Simulation summary

Crystal  Symmetry  experiment  Method  Result
Sr2MgAlN3  Pc  -  r2SCAN  theoretical smallest direct gap 2.57 eV
Ca4As6O19  I23  -  HSEsol  theoretical smallest direct gap 4.58 eV; theoretical density 4.76 g cm⁻³; energy relative to competing phases 84 meV per atom
Au2SnMoS6  Pm  -  r2SCAN+rVV10  theoretical smallest direct gap 0.73 eV
Ag2ScRuO5  Pnma  -  r2SCAN  theoretical smallest direct gap 0.61 eV
MnSc2HfSe6  P-31m  -  r2SCAN+rVV10  theoretical smallest direct gap 1.30 eV
Y2ZrGeTe6  Cm  -  r2SCAN+rVV10  theoretical smallest direct gap 0.60 eV
(NO2)(PO3)  P63/m  -  r2SCAN+rVV10  theoretical smallest direct gap 2.47 eV
beta-PtO2  Pnnm  -  r2SCAN+U  theoretical smallest direct gap 1.09 eV
VAsO4F  Pmmn  -  r2SCAN+U+rVV10  theoretical smallest direct gap 2.39 eV
RbTlS3  P21  -  r2SCAN+rVV10  theoretical smallest direct gap 1.31 eV
Cs4LiInSn3  Cc  -  HSE06  theoretical smallest direct gap 1.12 eV; theoretical E_g^SOC 1.11 eV
NaCaVO4  Cmcm  -  HSE06  theoretical smallest direct gap 5.34 eV
Ag3AuTe2  I4132  band gap 0.58 eV (cubic petzite, powder, 300 K, UV-Vis-NIR diffuse reflectance)  HSE06  theoretical smallest direct gap 0.59 eV
AlRhZrO5  P21/c  -  r2SCAN  theoretical smallest direct gap 1.81 eV
Li2SiO3  Cmc21  -  HSE06  theoretical smallest direct gap 7.51 eV
BaCuSeS  Cmce  -  HSE06  theoretical smallest direct gap 1.64 eV; theoretical E_g^SOC 1.64 eV